Calculated properties

## cubic BAs (F-43m)
GFN1-xTB (tight binding) results
volume: 13.1 Å³ per atom
experimental value: volume 13.63 Å³/atom (diffraction)

## Ti-Ag-Ga compound TiAgGa2 (I-4m2)
PBE results
volume: 16.7 Å³ per atom

## NaCl-type SeSr, +3% biaxial strain in the (001) plane
PET-OMat-S (machine-learned potential) results
volume: 32.9 Å³ per atom
experimental value: unstrained SeSr (Fm-3m): volume 30.23 Å³/atom (diffraction)

## Sn2GeSi (P-4m2), +1% uniaxial strain along [001]
LDA results
volume: 26.6 Å³ per atom

## AlIn2P2Sb (I-4m2)
PET-OMAD-S (machine-learned potential) results
volume: 26.2 Å³ per atom

## zincblende InP
PET-OMAD-S (machine-learned potential) results
volume: 25.4 Å³ per atom
experimental value: volume 25.03 Å³/atom (diffraction)

## ilmenite-type GeMgO3
PET-OMAD-S (machine-learned potential) results
volume: 9.8 Å³ per atom
experimental value: volume 9.67 Å³/atom (diffraction)

## B2 ScRu (Pm-3m), -0.5% biaxial strain in the (001) plane
PBEsol results
volume: 15.8 Å³ per atom
experimental value: unstrained ScRu (Pm-3m): volume 16.43 Å³/atom (diffraction)

## WMoAgAl5 (P4/mmm)
PET-OMat-S (machine-learned potential) results
volume: 15.6 Å³ per atom

## cubic Br3CaCs
PET-OMat-S (machine-learned potential) results
volume: 38.4 Å³ per atom

## WMoC (tungsten molybdenum carbide) (I-4m2)
PBEsol results
volume: 12.1 Å³ per atom

## ordered Zn0.25Cd0.75Se (Cm)
PBEsol results
volume: 26.7 Å³ per atom

## zincblende AlP, -3% biaxial strain in the (001) plane
SCAN results
volume: 19.8 Å³ per atom

## wurtzite BP, at 3 GPa
PBEsol results
volume: 11.4 Å³ per atom
experimental value: BP (F-43m) at ambient pressure: volume 11.77 Å³/atom (diffraction)

## Ni-Rh-Al compound NiRhAl2 (P4/mmm)
PBEsol results
volume: 12.6 Å³ per atom

## GeNNaO (R3m)
r2SCAN results
volume: 17.4 Å³ per atom